DFT results

When cubic SnC7 (space group No. 215) is calculated with GGA-PBE, the GH is 195.2 GPa, the E_Hill is 470.1 GPa, the elastic constant C11 is 502.6 GPa, the elastic constant C12 is 145.8 GPa and the elastic constant C44 is 207.3 GPa. We ran PET-MAD-S 1.6 (machine-learned potential) on Zn4Se3Te (space group Cm) and found that its GH is 27.29 GPa, its E_Hill is 70.46 GPa, its Poisson's ratio (Hill) is 0.291, its longitudinal sound velocity vl (polycrystalline) is 4.150 km s⁻¹, its transverse acoustic velocity vT in polycrystalline form is 2.254 km s⁻¹ and its Debye temperature from elastic wave velocities is 258.9 K. We ran PET-OMat-S (machine-learned potential) on monoclinic Ni4HCl (space group No. 10) and found that its GH is 30.17 GPa and its E_Hill is 81.62 GPa. We ran GGA-PBEsol on orthorhombic In3PAs2 (space group No. 36) and found that its GH is 27.21 GPa, its E_Hill is 70.66 GPa, its Poisson's ratio (Hill) is 0.298, its hardness (Vickers, empirical estimate) is 4.109 GPa, its longitudinal sound velocity vl (polycrystalline) is 4.209 km s⁻¹ and its transverse acoustic velocity vT in polycrystalline form is 2.257 km s⁻¹. When wurtzite InP (space group P63mc) is calculated with PET-OMat-S (machine-learned potential), the GH is 31.41 GPa, the E_Hill is 79.72 GPa, the elastic constant C11 is 102.1 GPa, the elastic constant C12 is 41.42 GPa, the elastic constant C13 is 27.72 GPa and the elastic constant C33 is 120.0 GPa. Experiment gives InP (F-43m) a shear modulus of 33 GPa and a Young's modulus of 86 GPa. When trigonal ZnGeN2 (space group No. 156) is calculated with CHGNet 0.3.0 (machine-learned potential), the GH is 41.35 GPa, the E_Hill is 110.8 GPa, the elastic constant C11 is 185.3 GPa, the elastic constant C12 is 76.22 GPa, the elastic constant C13 is 74.34 GPa and the elastic constant C33 is 218.1 GPa. When Ga7AlSb3As5 (space group Cm) is calculated with MACE-MPA-0 (machine-learned potential), the GH is 27.68 GPa and the E_Hill is 70.88 GPa. When rhombohedral ScAlO3 (space group No. 161) is calculated with SevenNet-l3i5 (machine-learned potential), the GH is 95.96 GPa, the E_Hill is 245.4 GPa, the elastic constant C11 is 356.6 GPa, the elastic constant C12 is 164.0 GPa, the elastic constant C13 is 102.9 GPa and the elastic constant C33 is 254.6 GPa. Measurements on ScAlO3 (perovskite, Pnma) find a shear modulus of 140 GPa (isotropic aggregate value). When rhombohedral InAlO3 (space group No. 167) is calculated with SevenNet-l3i5 (machine-learned potential), the GH is 60.90 GPa, the E_Hill is 163.3 GPa, the elastic constant C11 is 290.0 GPa, the elastic constant C12 is 224.1 GPa, the elastic constant C13 is 69.58 GPa and the elastic constant C33 is 270.7 GPa. When B2 IrAl (space group No. 221) is calculated with SevenNet-l3i5 (machine-learned potential), the GH is 42.03 GPa, the E_Hill is 119.0 GPa, the elastic constant C11 is 253.1 GPa, the elastic constant C12 is 228.9 GPa and the elastic constant C44 is 90.15 GPa. We ran PET-OMat-S (machine-learned potential) on orthorhombic IrCoNi2Al4 (space group No. 47) and found that its GH is 75.70 GPa and its E_Hill is 198.4 GPa. We ran rVV10 on anatase-type SnO2 (space group I41/amd) and found that its GH is 45.30 GPa, its E_Hill is 122.8 GPa, its elastic constant C11 is 271.6 GPa, its elastic constant C12 is 66.49 GPa and its elastic constant C13 is 105.4 GPa. Experimentally, SnO2 (P42/mnm) has a shear modulus of 101 GPa (single crystal, Voigt-Reuss-Hill average of ultrasonic elastic constants) and a Young's modulus of 236 GPa (298 K). When zinc-blende Si0.5Ge0.5 is calculated with r²SCAN, the GH is 64.31 GPa, the E_Hill is 154.0 GPa, the E − E(Imm2) is 6.25 meV atom⁻¹, the Poisson's ratio (Hill) is 0.198 and the hardness (Vickers, empirical estimate) is 9.710 GPa. We ran PET-MAD-S 1.6 (machine-learned potential) on monoclinic WPtS2Te2 (space group No. 8) and found that its GH is 23.24 GPa and its E_Hill is 60.56 GPa. When orthorhombic Co3PtSi8 (space group No. 47) is calculated with PET-OMat-S (machine-learned potential), the GH is 48.59 GPa and the E_Hill is 132.4 GPa. When tetragonal ordered ZnTe0.25Se0.5S0.25 (space group No. 111) is calculated with PET-OMat-S+D3(BJ) (machine-learned potential), the GH is 26.80 GPa, the E_Hill is 70.09 GPa, the elastic constant C11 is 82.32 GPa, the elastic constant C12 is 49.18 GPa, the elastic constant C13 is 50.18 GPa and the elastic constant C33 is 82.63 GPa.